Calculations on ZrMo2O8 (C2/c) (+1% uniaxial strain along [100]) with GGA-PBEsol (remark: without LO-TO splitting) yield a highest zone-center phonon frequency of 1001 cm⁻¹.

Calculations on Ga6InAs5Sb2 (Imm2, orthorhombic) (at 1.5 GPa) with r2SCAN meta-GGA (remark: without LO-TO splitting) yield a highest zone-center phonon frequency of 272 cm⁻¹.

With DFT-LDA, we obtain for KCsO (P4/nmm) (remark: without LO-TO splitting) a highest zone-center phonon frequency of 363 cm⁻¹.

Calculations on Hf5S3Se5Te2 (P3m1) with r²SCAN+D3(BJ) (remark: without LO-TO splitting) yield a highest zone-center phonon frequency of 311 cm⁻¹.

In experiments on unstrained LiNbO3 (R-3), the highest zone-centre phonon is 738 cm⁻¹ (powder, Raman scattering). Calculations on ilmenite-type LN (R-3, rhombohedral) (+3% shear strain between [1-100] and [11-20]) with HSE06 hybrid DFT (remark: without LO-TO splitting) yield a highest zone-center phonon frequency of 811 cm⁻¹.

With GGA-PBEsol, we obtain for Pb2PtRhTi2 (P-6m2, hexagonal) (on the lattice of Ti2RhPtAl2) (remark: without LO-TO splitting) a highest zone-center phonon frequency of 322 cm⁻¹.

Calculations on AgAsO3 (R-3, rhombohedral) with r2SCAN meta-GGA (remark: without LO-TO splitting) yield a highest zone-center phonon frequency of 726 cm⁻¹.

Calculations on AgBaI2Br (C2, monoclinic) with r²SCAN+D3(BJ) (remark: without LO-TO splitting) yield a highest zone-center phonon frequency of 146 cm⁻¹.